DFT results

Sc2InN3 [Cmc21, no. 36] (with the lattice vectors of InGa2N3) was studied in PBEsol, where its electron effective mass equals 0.54 m_e. Within PBEsol, NiCoSi4 [C2/m, no. 12] (-1.2% axial strain in the [100] direction) is found to have a V/N of 12.6 Å^3/atom. Within LDA, Mn3S2Se [I-4m2, no. 119] (spin-unpolarized) is found to have an average DOS within approximately ±0.4 eV of the Fermi level of 1.198 states/eV per atom. Hf2SrBaO6 [P4/mmm, no. 123] ((001) biaxial strain, ε = +3%) was studied in PBEsol, where its V/N equals 14.7 Å^3/atom. Within PBEsol, Cs2S3 [Cmc21, no. 36] ((010) biaxial strain, ε = -1%) is found to have a calculated band gap Eg of 1.30 eV. epsilon-In2S3 ((0001) biaxial strain, ε = +2.4%) was studied in BLYP, where its V/N equals 25.5 Å^3/atom. Experiment gives unstrained In2S3 (R-3c) a volume of 21.83 Å³/atom (diffraction). Fe2OSe [R-3m, no. 166] (with the lattice vectors of Cd2OSe) was studied in PBEsol, where its net magnetization equals 1.85 μ_B/atom. Within LDA, SnCdAu3 [P3m1, no. 156] is found to have a heat of formation of -0.08 eV atom⁻¹. Re2NbHf [C2/m, no. 12] was studied in PBEsol, where its average DOS within approximately ±0.2 eV of the Fermi level equals 0.533 states/eV per atom and its average vF equals 6.060 10⁵ m/s. Within LDA, Al2NiRu [P4/mmm, no. 123] (+2.4% axial strain in the [001] direction) is found to have a V/N of 12.3 Å^3/atom. Within SevenNet-0 (machine-learned potential), cubic spinel In2ZnO4 is found to have a Hill shear modulus of 47.90 GPa, a Young's modulus (Voigt–Reuss–Hill average) of 128.5 GPa, a C11 of 184.3 GPa, a C12 of 110.7 GPa, a C44 of 57.10 GPa and a polycrystalline Poisson's ratio ν (Hill average) of 0.342. TaScC2 [R-3m, no. 166] was studied in PBEsol, where its average DOS within approximately ±0.4 eV of the Fermi level equals 0.159 states/eV per atom. Within PET-OMat-S (machine-learned potential), V2CN [P4/mmm, no. 123] ((110) biaxial strain, ε = -1.6%) is found to have a lowest optical phonon frequency at Γ (imaginary shown as negative) of 57.45 cm-1. Within r2SCAN+rVV10, alpha-B6O (+1.6% axial strain along [1-100] at fixed cross-section) is found to have a calculated direct band gap of 2.047 eV. Within PET-OMAD-S+D3(BJ) (machine-learned potential), monoclinic InSe is found to have a V/N of 23.8 Å^3/atom. Within PBEsol, Hf2MgO5 [Cmcm, no. 63] (+2.25% axial strain in the [001] direction) is found to have an electron effective mass of 0.46 m_e. InAgTe2 [R3m, no. 160] ((11-20) biaxial strain, ε∥ = +1.6%, ε⊥ = 0) was studied in PET-MAD-S 1.6 (machine-learned potential), where its E_strained − E_unstrained equals 4.239 meV/atom and its average of the two in-plane principal stresses (tension taken as positive) equals 1.170 GPa. CsCl-type AlRu ((001) biaxial strain, ε∥ = +2.4%, ε⊥ = 0) was studied in r2SCAN (remark: without LO-TO splitting), where its ω_max(Γ) equals 297 cm-1. Ni2FePt [Pmmm, no. 47] (with the lattice vectors of MnFeNi2) was studied in PBEsol, where its net magnetization equals 0.00 μ_B/atom. Within PBE, CsCl-type RuTi ((111) biaxial strain, ε = +2.4%) is found to have a V/N of 15.0 Å^3/atom. When unstrained RuTi (Pm-3m) is measured, the volume is 14.42 Å³/atom (diffraction). Within r2SCAN, AlGa3P2Sb2 [Amm2, no. 38] is found to have a V/N of 24.4 Å^3/atom. low cristobalite (SiO2) (+2.4% axial strain in the [100] direction) was studied in non-SCC DFTB (tight binding), where its V/N equals 13.9 Å^3/atom. Experimentally, unstrained SiO2 (P41212) has a volume of 14.40 Å³/atom (338 K, diffraction). Within PBE, Ba2ZrTiO6 [Pmm2] (-2.25% biaxial strain in the (001) plane, other dimensions held) (remark: doubtful) is found to have a directionally averaged hole effective mass (harmonic mean) of 1.293 m_e and an E_strained − E_unstrained of 18.42 meV/atom. Within Tersoff (force field), Ge5Si3 [P3m1, no. 156] (-3.6% axial strain along [0001] at fixed cross-section) is found to have a lowest optical phonon frequency at Γ (imaginary shown as negative) of 70.40 cm-1.